Calculated properties

[HSE06] hexagonal molybdenum mononitride (MoN) (P6₃/mmc), under biaxial strain of -0.5% in the (112̄0) plane: atomic volume = 9.7 Å³/atom; vs experiment: unstrained MoN (P63mc): volume 10.01 Å³/atom (diffraction)